DFT results

## trigonal ordered In₀.₅Ga₀.₅As₀.₅Sb₀.₅ in No. 156
GGA-PBE results
average volume per atom: 29.8 A^3/atom

## trigonal Zn₆Te₅S in No. 157
r²SCAN results
average volume per atom: 26.9 A^3/atom

## K3NbO8 in I-42m
GGA-PBE results
average volume per atom: 15.9 A^3/atom

## tetragonal Rb₂Hf₂O₅ in No. 123
SevenNet-0 (machine-learned potential) results
average volume per atom: 16.9 A^3/atom

## orthorhombic InAuO in No. 67
GGA-PBEsol results
average volume per atom: 19.7 A^3/atom

## trigonal TiMo₃Se₄Te₄ in No. 156, +2% (0001) biaxial strain
PBE+D3(BJ) results
average volume per atom: 22.7 A^3/atom

## Pb2HfRuO6 in P4/mmm, at 5 GPa
PET-OMat-S (machine-learned potential) results
average volume per atom: 13.1 A^3/atom

## tetragonal SnSi₂Ge₃ in No. 119, +1% (001) biaxial strain
GGA-PBEsol results
average volume per atom: 23.7 A^3/atom

## ScB6N7 in Fmm2
PBE+D3(BJ) results
average volume per atom: 9.3 A^3/atom

## hexagonal Pt₆GeSi₂ in No. 174, at 9 GPa
MACE-MPA-0 (machine-learned potential) results
average volume per atom: 14.5 A^3/atom

## rhombohedral In₆GaTe₆Se in No. 160, -1% (0001) biaxial strain
GGA-PBEsol results
average volume per atom: 27.7 A^3/atom

## orthorhombic AgGaTe₂ in No. 40
PBE+D3 results
average volume per atom: 31.2 A^3/atom
experiment: AgGaTe2 (I-42d): volume = 29.51 Å³/atom (diffraction)

## tetragonal Ti₅Co₁₁ in No. 99, +1.6% (100) biaxial strain
GGA-PBEsol results
average volume per atom: 11.6 A^3/atom

## monoclinic W₃ReSe₂Te₆ in No. 6
r²SCAN+D3(BJ) results
average volume per atom: 25.0 A^3/atom

## cubic Y₁₂Ni₆Pb in No. 204
GGA-PBE results
average volume per atom: 24.3 A^3/atom

## monoclinic Bi₄O₃S₃ in No. 10
GGA-PBEsol results
average volume per atom: 20.2 A^3/atom

## orthorhombic ordered HgSe₀.₂₅Te₀.₅S₀.₂₅ in No. 39
SevenNet-0 (machine-learned potential) results
average volume per atom: 32.8 A^3/atom

## HgZnO2 in R3m
PET-OMAD-S (machine-learned potential) results
average volume per atom: 14.1 A^3/atom

## tetragonal Ge₂HfSiO₆ in No. 107, at 6 GPa
MACE-MPA-0 (machine-learned potential) results
average volume per atom: 11.3 A^3/atom

## trigonal Ba₂SrSi₆N₂O₁₂ in No. 143
GGA-PBEsol results
average volume per atom: 13.3 A^3/atom

## CaZn2P2 in P-3m1
GGA-PBE results
average volume per atom: 19.2 A^3/atom
experiment: volume = 19.31 Å³/atom (diffraction)

## triclinic ZnV₂P₄O₁₄ in No. 2
GGA-PBE results
average volume per atom: 12.0 A^3/atom

## MoC in P63/mmc, at 10 GPa
r²SCAN results
average volume per atom: 10.2 A^3/atom

## orthorhombic ordered GaSb₀.₅As₀.₅ in No. 31
r²SCAN results
average volume per atom: 25.7 A^3/atom

## cubic Cu₂Te in No. 225
GGA-PBE results
average volume per atom: 19.6 A^3/atom

## rhombohedral LuAlO₃ in No. 155
MACE-MPA-0+D3(BJ) (machine-learned potential) results
average volume per atom: 10.9 A^3/atom

## tetragonal Fe₂Pt₃Ni₃ in No. 99
GGA-PBEsol results
average volume per atom: 12.6 A^3/atom

## orthorhombic ordered Ta₀.₂₅Nb₀.₇₅Co₃ in No. 25, uniaxial strain ε = -3.6% along [010]
r²SCAN results
average volume per atom: 11.5 A^3/atom

## trigonal Ga₂AlN₃ in No. 156, -1.5% (0001) biaxial strain
SevenNet-l3i5+D3(BJ) (machine-learned potential) results
average volume per atom: 10.9 A^3/atom

## tetragonal Co₂NiCu in No. 139
EAM (force field) results
average volume per atom: 11.2 A^3/atom

## tetragonal ordered PbZr₀.₅Ti₀.₅O₃ in No. 123
PET-OMat-S (machine-learned potential) results
average volume per atom: 13.6 A^3/atom

## hexagonal Ca₂Ni₇B₃ in No. 191
GGA-PBE results
average volume per atom: 11.8 A^3/atom